1. Ge2SbAlSe5 in P3m1, +1.6% biaxial strain in the (0001) plane: vdW-DF-C09 calculated smallest valence-to-conduction band gap at the same k-point 0.559 eV
2. B2TaNbO8 in I-4m2, +2% uniaxial strain along [110]: PBEsol calculated smallest valence-to-conduction band gap at the same k-point 3.069 eV
3. TiSnS4 in Pc: HSE06 (remark: doubtful: the k-points may have missed a band edge, or a crossing of bands) calculated smallest valence-to-conduction band gap at the same k-point 0.984 eV
4. Sn3SiO8 in R-3, +1.5% biaxial strain in the (10-10) plane: HSE06@PBE calculated smallest valence-to-conduction band gap at the same k-point 2.259 eV
5. ScGe2SbSe5 in P3m1, +3% uniaxial strain along [1-100], other dimensions held: GLLB-SC calculated smallest valence-to-conduction band gap at the same k-point 1.092 eV
6. NaCd4P3 in R-3m: PBE0 calculated smallest valence-to-conduction band gap at the same k-point 1.288 eV
7. GeSi2N4 in Pm, at 10 GPa: PBE+D3 calculated smallest valence-to-conduction band gap at the same k-point 4.077 eV
8. Cr2O3 in R-3c: r2SCAN0 calculated smallest valence-to-conduction band gap at the same k-point 6.078 eV, largest atomic spin magnetic moment 2.855 Bohr magnetons [experimental value: ordered moment = 2.8 μB (corundum, for Cr, neutron diffraction); Cr2O3 (corundum, R-3c): smallest direct gap = 3.2 eV (film, 300 K, UV-Vis-IR absorption)]
9. InAlO3 in P63/mmc, +1% uniaxial strain along [0001]: PBE calculated smallest valence-to-conduction band gap at the same k-point 2.667 eV
10. GaLuO3 in Imm2: HSE06@PBE calculated smallest valence-to-conduction band gap at the same k-point 5.089 eV
11. cubic SrTiO3 in Pm-3m: HSE06 calculated smallest valence-to-conduction band gap at the same k-point 3.703 eV [experimental value: smallest direct gap = 3.75 eV (perovskite, ellipsometry)]
12. Hf2SnSiO8 in P-1, -1% biaxial strain in the (010) plane: HSE06@PBE calculated smallest valence-to-conduction band gap at the same k-point 4.938 eV
13. Mg2SiO4 in P63mc: PBE calculated smallest valence-to-conduction band gap at the same k-point 2.796 eV [experimental value: Mg2SiO4 (forsterite, Pnma): band gap = 8.7 eV (300 K, normal-incidence specular reflectance)]
14. HfZrSnS6 in P3m1, +2.25% biaxial strain in the (0001) plane: LDA calculated smallest valence-to-conduction band gap at the same k-point 1.217 eV
15. hexagonal CdTe in P63mc: r2SCAN0 calculated smallest valence-to-conduction band gap at the same k-point 2.616 eV [experimental value: CdTe (P63mc): band gap = 1.47 eV (film, UV-Vis absorption)]
16. HfZrSe4, 2D sheet, +3% biaxial strain in its plane: HSE06@PBE calculated smallest valence-to-conduction band gap at the same k-point 1.654 eV